Computed values

compound	space group	case	functional	remark	result	experimental value
C$_{10}$H$_{24}$Cu$_{2}$N$_{4}$O$_{8}$	#2	-	MVS	not the ground state	calculated minimum direct band gap 0.413 eV	-
IrKS$_{2}$	#164	-	HSE06 hybrid DFT	-	calculated band gap 2.39 eV	-
BiSn$_{2}$PSe$_{5}$	#36	-	PET-OMAD-S (machine-learned potential)	without LO-TO splitting	maximum zone-center phonon frequency (no LO-TO splitting) 279 cm-1	-
Ni$_{6}$PdIr$_{2}$Mn$_{3}$	#25	-	PET-OMat-S (machine-learned potential)	without LO-TO splitting	maximum zone-center phonon frequency (no LO-TO splitting) 262 cm-1	-
Ag$_{2}$NiY$_{3}$	#123	-	r2SCAN meta-GGA	-	calculated band gap 0.00 eV	-
VLiTe$_{2}$	#194	-	PET-MAD-S 1.6 (machine-learned potential)	-	arithmetic mean of the Voigt and Reuss shear moduli 36.35 GPa; isotropic Young's modulus in the Voigt–Reuss–Hill (VRH) scheme 87.81 GPa; elastic stiffness constant C$_{11}$ 115.2 GPa; elastic stiffness constant C$_{12}$ 22.57 GPa; elastic stiffness constant C$_{13}$ 26.99 GPa; elastic stiffness constant C$_{33}$ 74.64 GPa	-
Sn$_{3}$V$_{2}$S$_{3}$Se$_{7}$	#156	on the lattice of V2Pt3S3Se7	r²SCAN+D3(BJ)	-	net magnetic moment μ 0.16 μB/atom	-
BaCF	#12	-	r²SCAN+D3(BJ)	doubtful: it includes the strain energy of another functional's geometry	E$_{form}$ -2.15 eV per atom	-
CdAg$_{4}$Sc$_{5}$	#123	-	MACE-MPA-0 (machine-learned potential)	-	lowest zone-center optical phonon frequency (negative if imaginary) 48.79 cm-1	-
Ge	Ia-3	-	PET-MAD-S 1.6 (machine-learned potential)	-	lowest zone-center optical phonon frequency (negative if imaginary) 79.77 cm-1	-
CrCsS$_{2}$O$_{8}$	#147	-	MACE-MPA-0 (machine-learned potential)	-	lowest zone-center optical phonon frequency (negative if imaginary) 65.04 cm-1	-
CrRu2Pt6	C2/m	-	DFT-LDA	not the ground state	net magnetic moment μ 0.08 μB/atom	-
Sn4TeS7	P3m1	-	DFT-LDA	-	lowest zone-center optical phonon frequency (negative if imaginary) 67.40 cm-1	-
C$_{10}$H$_{8}$N$_{2}$S$_{2}$	#14	at 3 GPa	DSH	-	calculated band gap 4.31 eV	-
ordered V$_{3}$Te$_{0.5}$Se$_{0.5}$	#143	-	MACE-MPA-0 (machine-learned potential)	-	bulk modulus B$_{0}$ 135 GPa	-
kotulskite (PdTe)	#194	-	v2-sregTM	-	DOS within ~0.2 eV of E$_{F}$ 0.493 states/eV per atom; ⟨v$_{F}$⟩ 5.726 10⁵ m/s	-
Al$_{8}$Cu$_{3}$IrRu$_{4}$	#38	-	optPBE-vdW	-	V/N 13.6 Å³/atom	-
Ni$_{2}$Au$_{3}$Ca	#191	-	r2SCAN meta-GGA	-	bulk modulus B$_{0}$ 125 GPa	-
CoMnSi	#107	-	LDA (VWN)	-	DOS within ~0.2 eV of E$_{F}$ 0.669 states/eV per atom; ⟨v$_{F}$⟩ 2.636 10⁵ m/s; spin polarization near the Fermi level 67.62 %; highest spin moment of any atom 1.734 μB	CoMnSi (Pnma): ordered moment 2.2 μB (for Mn, roughly, in the non-collinear state)
ordered Cd$_{2}$Mg$_{0.5}$Hg$_{0.5}$BeTe$_{4}$	#44	+1.2% shear strain between [001] and [010]	r2SCAN meta-GGA	-	m$_{h}$* (harmonic average over directions) 0.261 mₑ; strain energy 0.337 meV/atom; shearing stress 0.289 GPa	-
YZr4O10	I4/m	+1.5% shear strain between [110] and [001]	r2SCAN meta-GGA	-	mean distance to the closest neighbouring atom 2.202 Å; shortest center-to-vertex distance in the Zr coordination polyhedron 2.185 Å; distance from Zr to its farthest first-shell neighbor 2.247 Å	-
Mo3SiC	Cmcm	on the lattice of Ta3SiC	DFT (PBEsol)	-	DOS within ~0.2 eV of E$_{F}$ 0.780 states/eV per atom	-
HgCdMg$_{4}$Se$_{6}$	#1	-	B3LYP	-	V/N 28.2 Å³/atom	-
Na$_{2}$O	#227	+1% biaxial strain in the (111) plane	r2SCAN meta-GGA	-	V/N 41.2 Å³/atom	unstrained Na2O (Fm-3m): volume 14.25 Å³/atom (diffraction)
Mo$_{2}$W$_{6}$Ta$_{3}$	#12	-	DFT-LDA	doubtful: it includes the strain energy of another functional's geometry	E$_{form}$ -0.08 eV per atom	-
Fe9Ge	C2/m	-	MACE-MPA-0 (machine-learned potential)	-	E$_{form}$ -0.05 eV per atom	-
C$_{17}$H$_{22}$B$_{10}$	#2	at 0.5 GPa	optPBE-vdW	-	V/N 9.0 Å³/atom	C17H22B10 (P-1) at ambient pressure: volume 9.63 Å³/atom (293 K, diffraction)
SnAs$_{4}$Se$_{7}$	#164	+1.2% uniaxial strain along [11-20]	r²SCAN+rVV10	-	strain energy 0.862 meV/atom; σ (uniaxial, tension positive) 1.008 GPa	-
Sn$_{3}$Co$_{2}$	#164	-	DFT (PBEsol)	-	E$_{form}$ -0.06 eV per atom	-
NiScO$_{3}$	#62	spins alternating (001) planes	DFT (PBEsol)	-	V/N 9.3 Å³/atom	-
Ag2ZrWO6	R3	-	r²SCAN+rVV10	doubtful: it includes the strain energy of another functional's geometry	E$_{form}$ -2.09 eV per atom	-
MnGa2S2Se2	P1	-	HSE06 hybrid DFT	-	V/N 24.0 Å³/atom	-